Computed values

compound  symmetry  case  theory  remark  result  expt.
Pb2Sn2MgS5  R3m, No. 160  at 8 GPa  hybrid DFT (HSE06)  -  calculated band-gap energy 0.00 eV  -
TiTa3Nb2Ru6  P4mm, No. 99  -  optB88-vdW  doubtful: it includes the strain energy of another functional's geometry  E_form -0.35 eV per atom  -
Rh2CuAl4  I4/mmm, No. 139  -  PET-OMat-S (machine-learned potential)  without LO-TO splitting  maximum zone-center phonon frequency (no LO-TO splitting) 362 cm⁻¹  -
TaNi7  Fm-3m, No. 225  -  DFT-LDA  doubtful  net magnetic moment μ 0.00 μB/atom  -
SrPd2In  Pmma, No. 51  -2% biaxial strain in the (001) plane  DFT (r2SCAN)  -  largest Pd–ligand distance in the first coordination shell 3.397 Å; perpendicular strain ε_⊥ along the (001) normal 1.602 %  -
Zr4PtGa  I422  -  hybrid DFT (HSE06)  -  density of states within about 0.2 eV of the Fermi energy 0.639 states/eV per atom  -
Lu9ZnGa2  Cmmm  -  HISS  -  density of states within about 0.4 eV of the Fermi energy 0.736 states/eV per atom  -
C16 Al2Cu  -  -2.25% uniaxial strain along [100]  DFT-LDA  -  calculated band-gap energy 0.00 eV  unstrained Al2Cu (Al2Cu type, I4/mcm): band gap 0 eV (a metal, no gap)
Nb5S2  I4/mmm, No. 139  -  r2SCAN+D3(BJ)  -  calculated band-gap energy 0.00 eV  -
Fe7Co3  P3m1, No. 156  -  MACE-MPA-0 (machine-learned potential)  -  cell volume per atom 11.9 Å3/atom  -
CsGeO6Cl  P312, No. 149  +1.6% uniaxial strain along [11-20], other dimensions held  mBEEF  -  electron band mass 0.73 m0  -
NbTi2Si2C5  P3m1, No. 156  -  AM05  -  density of states within about 0.2 eV of the Fermi energy 0.374 states/eV per atom  -
Sr3CaHg4O8  Pm  -  DFT (r2SCAN)  -  electron band mass 0.39 m0  -
La3CeCu2O8  Amm2, No. 38  at 6 GPa  DFT (PBEsol)  -  cell volume per atom 13.1 Å3/atom  -
CH4N2S  P21/c  -  HSE06+D3  -  b-axis lattice constant 7.043 Å; cell length c 13.21 Å; density ρ 1.328 g/cm3; average nearest-neighbor distance 1.141 Å; lattice parameter β (conventional cell) 96.77 deg  a = 4.237, b = 7.145, c = 13.009 Å (300 K, synchrotron X-ray powder diffraction, on the paper's own axes), density 1305 kg/m³ (293 K)
Cu3InS6  Cmmm, No. 65  -  MACE-MPA-0 (machine-learned potential)  doubtful: it relaxed to a cell whose proportions differ from the given one's by over 8%  cell volume per atom 18.7 Å3/atom  -
carborundum  P-4m2, No. 115  +1% biaxial strain in the (001) plane  hybrid DFT (HSE06)  -  density of states within about 0.2 eV of the Fermi energy 0.202 states/eV per atom  -
ScV2Si4  I4/mmm, No. 139  at 8 GPa  DFT (r2SCAN)  -  cell volume per atom 13.1 Å3/atom  -
wolframite nickel tungsten oxide  -  +4.5% uniaxial strain along [010], other dimensions held  PET-OMat-S (machine-learned potential)  -  energy difference ΔE with respect to the unstrained lattice 15.50 meV atom⁻¹; uniaxial stress (tension positive) 9.315 GPa  -
Ni3AgSn3  Cm  -  BEEF-vdW  -  density of states within about 0.2 eV of the Fermi energy 0.495 states/eV per atom  -
MoSn2S6  P-31m  -  DFT (r2SCAN)  -  calculated band-gap energy 0.00 eV  -
CoFe3N4  Pc, No. 7  -  DFT (r2SCAN)  -  cell length a 5.145 Å; b-axis lattice constant 5.957 Å; cell length c 5.152 Å; density ρ 6.299 g/cm3; average nearest-neighbor distance 1.809 Å; lattice parameter β (conventional cell) 109.4 deg  -
ScTiHf2Pd12  I4/mmm  -0.5% uniaxial strain along [100]  DFT (PBEsol)  -  cell volume per atom 15.1 Å3/atom  -
RbLaS2  R-3m, No. 166  -  DFT (PBEsol)  -  compression modulus 41 GPa  -
PtPdNiSi3  Pm  -  DFT (r2SCAN)  -  cell volume per atom 13.4 Å3/atom  -
Zn3In2Se6  R3, No. 146  -  DFT (PBEsol)  -  lowest zone-center optical phonon frequency (negative if imaginary) 44.36 cm⁻¹  -
CaAgPb2  P4/nmm, No. 129  -  HSE12  -  calculated band-gap energy 0.00 eV  -
NaCdF3  R3c  +1% uniaxial strain along [11-20]  hybrid DFT (HSE06)  -  calculated direct gap E_g,dir 5.513 eV; 50th-percentile optical transition energy 15.02 eV; energy difference ΔE with respect to the unstrained lattice 0.197 meV atom⁻¹; uniaxial stress (tension positive) 0.584 GPa  -
Co4PtNi3  C2/m  -  EAM (force field)  -  polycrystalline shear modulus in the Voigt-Reuss-Hill approximation 62.61 GPa; polycrystalline Young's modulus (Hill) 168.4 GPa; Poisson's ratio (Hill) 0.345; polycrystalline P-wave velocity 4.880 km/s; transverse elastic wave velocity in the polycrystal 2.376 km/s; θ_D from the mean sound velocity 353.6 K  -
In2Al4P3As3  P3m1  -  PET-OMAD-S (machine-learned potential)  -  c44 28.80 GPa; Poisson's ratio (Hill) 0.292; theoretical Vickers hardness (H_v, empirical model) 5.036 GPa; polycrystalline P-wave velocity 5.395 km/s; transverse elastic wave velocity in the polycrystal 2.926 km/s; θ_D from the mean sound velocity 340.4 K  -
SbB3N4  Cm, No. 8  -  RPA@r2SCAN  -  E_form -0.46 eV per atom  -
C4Cl4S3  P-1, No. 2  -1.5% biaxial strain in the (001) plane  HSE06+D3  -  calculated direct gap E_g,dir 3.320 eV; energy difference ΔE with respect to the unstrained lattice 0.636 meV atom⁻¹; mean in-plane stress (negative in compression) -0.229 GPa  -